DFT results

face-centered cubic Pt by EAM (force field) → volume 15.1 Å³ per atom; vs experiment: volume = 15.09 Å³/atom (diffraction)
ordered W0.5Mo0.5N (P-3m1, no. 164) by PET-OMat-S (machine-learned potential) → volume 10.1 Å³ per atom
LiBeAs (P4/nmm, no. 129) by LDA → lowest optical phonon at the zone centre (negative if imaginary) 115.0 cm⁻¹
HfZrAlN3 (P3m1, no. 156) by LDA → density of states within about 0.2 eV of the Fermi level 0.154 states/eV per atom